Calculated properties

Crystal, Symmetry, Theory, Result, observed
KCaSCl, "Pnma, No. 62", r2SCAN, calculated least direct gap 3.80 eV, -
hexagonal YAlO3, "P63/mmc, No. 194", HSE06, calculated least direct gap 5.70 eV, -
Ba3SnS5, "Pnma, No. 62", HSE06, calculated least direct gap 3.06 eV; calculated band gap with spin-orbit coupling 3.05 eV, -
BeWO4, "F-43m, No. 216", HSE06, calculated least direct gap 6.62 eV, -
IrP3O9, "P-6c2, No. 188", HSE06, calculated least direct gap 4.21 eV; calculated band gap with spin-orbit coupling 3.99 eV, -
In8Ga6MoSiF32, C2/m, HSE06, calculated least direct gap 2.12 eV, -
NaAlTe2, Fdd2, HSE06, calculated least direct gap 3.02 eV; calculated band gap with spin-orbit coupling 2.77 eV, -
BaTeO4, "Pbcn, No. 60", HSE06, calculated least direct gap 4.27 eV; calculated band gap with spin-orbit coupling 4.27 eV, -
ordered Hf0.5Zr0.5NI0.5Br0.5, "P21/m, No. 11", HSE06, calculated least direct gap 2.77 eV, -
RbAgUTeS2, Cmcm, HSE06, calculated least direct gap 1.78 eV, -
GdSn2NbV8O28, "P-1, No. 2", HSE06, calculated least direct gap 3.86 eV, -
Mg2ZnBeTe4, "I-4, No. 82", HSE06, calculated least direct gap 3.06 eV, -
CeThO4, "P-3m1, No. 164", HSE06, calculated least direct gap 3.29 eV, -
Cd(OH)F, Pnma, HSE06+D3, calculated least direct gap 3.76 eV; calculated band gap with spin-orbit coupling 3.76 eV; density 5.20 g/cm³; energy above competing phases 36 meV/atom, -
ordered Ba0.5Sr0.5O2, "C2/m, No. 12", HSE06, calculated least direct gap 4.10 eV, -
MgTe, Cmcm, HSE06+D3, calculated least direct gap 3.04 eV; calculated band gap with spin-orbit coupling 2.83 eV; density 3.73 g/cm³; energy above competing phases 215 meV/atom, "MgTe (F-43m): band gap 3.5 eV (quoted in the Experimental column of Table 1); MgTe (phase not stated): band gap 3.49 eV; MgTe (wurtzite, P63mc): density 3.85 g/cm³"